Computed values

Hf$_{4}$Cr in I4/m, No. 87, under an applied pressure of 6 GPa by DFT-PBEsol -> density of states within about 0.2 eV of the Fermi energy 1.222 states/eV per atom
WRuCoPt in Pmmm by DFT-r2SCAN -> cell volume per atom 13.7 Å3/atom
Sr$_{3}$Sc$_{2}$O$_{6}$ in I4/mmm, No. 139, (001) biaxial strain, ε$_{∥}$ = +2.4%, ε$_{⊥}$ = 0 by DFT-r2SCAN (remark: without LO-TO splitting) -> top zone-centre optical mode 681 cm^-1
Pd$_{2}$Ag$_{2}$Al in I4/mmm, No. 139 by mBEEF -> density of states within about 0.2 eV of the Fermi energy 0.250 states/eV per atom
Mg$_{7}$Se$_{3}$Te$_{4}$ in R3m, No. 160 by HISS -> cell volume per atom 30.2 Å3/atom
RhGaS in Pmn21, -2% uniaxial strain along [010] by rMS-RPBEl -> cell volume per atom 16.1 Å3/atom
scheelite-type lutetium orthoarsenate by DFT-r2SCAN -> cell volume per atom 11.2 Å3/atom [lab value: LuAsO4 (I41/amd): volume = 12.53 Å³/atom (diffraction)]
Cs$_{2}$NaAlBr$_{5}$F in I4mm, No. 107 by r²SCAN+D3(BJ) -> average high-frequency dielectric constant 2.991, zero-frequency electronic refractive index (directional average) 1.730, optical anisotropy Δn (n$_{e}$ − n$_{o}$) -0.038